Calculated properties

Q: What does GGA-PBEsol give for zinc metatitanate in #36?
A: The calculated band gap is 2.49 eV.
Experimentally, ZnTiO3 (R-3) has a band gap of 3.1 eV.

Q: What does GGA-PBEsol give for HfMo2P4Ta in #38 (remark: without LO-TO splitting)?
A: The top optical phonon is 424 cm-1.

Task: estimate the DFT-LDA result for rock-salt TaC in Fm-3m (+3% uniaxial strain along [110]).
Answer: volume 11.0 Å³/atom
When unstrained TaC (Fm-3m) is measured, the volume is 11.04 Å³/atom (diffraction).

Task: estimate the r2SCAN+D3(BJ) result for Ag2HgSSiTe3 in #8.
Answer: volume 28.5 Å³/atom

Task: estimate the GGA-PBEsol result for Ba3HgN2O in #123.
Answer: energy of formation -1.03 eV/atom

Q: What does HSE12 give for Cu2ZnZrSe4 in I-42m (+1.5% shear strain between [001] and [100])?
A: The calculated band gap is 2.13 eV.

Q: What does GGA-PBEsol give for MgPt2SrZn in #119?
A: The volume is 20.1 Å³/atom.

Task: estimate the HSE result for GaN7Sc6 in #71.
Answer: energy of formation -1.79 eV/atom

Q: What does LAK give for AgIn2Zr in #123?
A: The density of states within about 0.2 eV of the Fermi level is 0.337 states/eV per atom and the mean Fermi velocity is 6.415 10⁵ m/s.

Q: What does optPBE-vdW give for In5PSb4 in #82?
A: The lowest optical phonon at the zone centre (negative if imaginary) is 44.89 cm⁻¹.

Q: What does HSE give for FrHNi in #63 (constrained to the FrPdH lattice) (remark: without LO-TO splitting)?
A: The top optical phonon is 1733 cm-1.

Task: estimate the PET-OMat-S (machine-learned potential) result for Ag2CdSeSiTe3 in #8.
Answer: bulk modulus 40 GPa